Compound & Symmetry & System & Method & Remark & Result & observed \\
\hline
monoclinic MnO$_6$Sm$_2$Tc & P2$_1$/c & - & DFT-HSE06 & 4f levels left out & computed smallest valence-to-conduction band separation at the same k-point 2.57 eV & - \\
K3NiCl5 & P63/mcm & - & r2SCAN+U & - & computed bandgap energy 1.42 eV & - \\
monoclinic C$_5$Cr$_2$V$_5$ & C2/m & - & DFT-r2SCAN & - & net magnetization 0.00 μ_B/atom & - \\
spinel zinc gallate & - & - & DFT-PBE & - & rigidity modulus 77.7 GPa; E 202 GPa & Young's modulus 227 GPa (polycrystal) \\
orthorhombic B$_{12}$Nb$_5$Pd$_2$ & Immm & - & DFT-r2SCAN & - & formation energy -0.60 eV per atom & - \\
CaZnSiO4·H2O & Cc & - & DFT-r2SCAN & - & cell volume per atom 10.7 Å3/atom & volume 10.78 Å³/atom (diffraction) \\
orthorhombic potassium tetrafluoroindate & Cmc2$_1$ & - & DFT-r2SCAN & - & net magnetization 0.00 μ_B/atom & - \\
LaPtIn2 & Cmcm & - & DFT-r2SCAN & - & cell volume per atom 23.8 Å3/atom & - \\
cubic CoFe$_2$Ti & F$\bar{4}$3m & - & DFT-PBE & - & cell volume per atom 12.2 Å3/atom & - \\
tetragonal CsI$_6$KSn & I$\bar{4}$ & - & DFT-HSE06 & - & computed bandgap energy 1.32 eV & - \\
Cu2TiGa & Fm-3m & - & PBEsol, at 300 K with vibrations & - & finite-temperature volume V at 300 K (DFT-PBEsol, vibrations included) 13.25 Å3/atom & - \\
tetragonal CsMg$_2$P$_3$Zn$_2$ & P4/mmm & - & DFT-r2SCAN & - & cell volume per atom 23.2 Å3/atom & - \\
Cs2PdI5Br & Fmm2 & - & DFT-r2SCAN & - & net magnetization 0.00 μ_B/atom & - \\
cubic HgPt$_4$Tm & F$\bar{4}$3m & - & the Hubbard-I limit (on PBEsol, with multiplets scaled to measurement) & - & valence of the f ion in the Hubbard-I limit 3; energy cost of promoting an electron from the occupied bands into the f states within Hubbard-I 2.1 eV & - \\
Tl2LuF5 & Cmcm & - & DFT-HSE06 & - & computed bandgap energy 4.75 eV & - \\
cubic CdCr$_4$MnSe$_8$ & F$\bar{4}$3m & - & DFT-r2SCAN & - & formation energy -0.87 eV per atom & - \\
hexagonal Nb$_2$Pb$_{15}$Se$_3$ & P$\bar{6}$m2 & - & DFT-r2SCAN & - & formation energy -0.24 eV per atom & - \\
monoclinic Cl$_7$Co$_2$W & P2/c & - & r2SCAN+U+rVV10 & - & formation energy -1.03 eV per atom & - \\
V2Al & I4/mmm & (101) surface & DFT-r2SCAN & - & vacuum work function 3.14 eV & - \\
BiGaO3 & Pcca & - & DFT-HSE06 & - & computed smallest valence-to-conduction band separation at the same k-point 3.18 eV; computed fundamental gap including spin–orbit effects 2.96 eV; crystal density 7.74 g/cm³; decomposition energy (negative if stable) 15 meV/atom & - \\
orthorhombic palladium chloride & Imma & - & r2SCAN+rVV10 & - & formation energy -0.69 eV per atom & PdCl2 (phase not stated): formation enthalpy -171.5 kJ/mol (298 K) \\
KPb2 & P63/mmc & - & DFT-PBE & - & cell volume per atom 36.7 Å3/atom & volume 34.44 Å³/atom (diffraction) \\
tetragonal LiNa$_5$Sb$_2$ & P$\bar{4}$m2 & - & DD-RSH-CAM with spin-orbit coupling & - & computed bandgap energy 1.28 eV & - \\
orthorhombic NiSSe & Pmn2$_1$ & - & DFT-r2SCAN & - & computed smallest valence-to-conduction band separation at the same k-point 0.54 eV & - \\
rhombohedral Be$_3$NiTi$_2$ & R$\bar{3}$m & - & DFT-r2SCAN & - & crystal density 4.44 g/cm³; energy of cohesion 4.55 eV per atom; density of states at the Fermi level 0.82 per eV per atom & - \\
rhombohedral silver thioantimonite & R3 & - & r2SCAN+rVV10 & - & crystal density 5.14 g/cm³; decomposition energy (negative if stable) 117 meV/atom; energy of cohesion 3.17 eV per atom & Ag3SbS3 (pyrargyrite, R3c): density 5.85 g/cm³ (298 K) \\
K3HTeO5 & P1 & - & r2SCAN+rVV10 & - & net magnetization 0.00 μ_B/atom & - \\
orthorhombic Ac$_2$O$_9$Ti$_3$ & Cmmm & - & DFT-r2SCAN & the crystal is unstable & energy released on reacting with solid Si 1.26 eV per Si atom & - \\
Ga2(BO3)F3 & R32 & - & r2SCAN0 & - & formation energy -2.68 eV per atom & - \\
cubic AuCsHg & F$\bar{4}$3m & - & DFT-PBE & - & formation energy -0.23 eV per atom & - \\
tetragonal Ir$_4$KP$_4$Sc & P4/mmm & - & DFT-r2SCAN & - & net magnetization 0.00 μ_B/atom & - \\
trigonal CsH$_2$K & P3m1 & - & r2SCAN+rVV10 & - & formation energy -0.22 eV per atom & - \\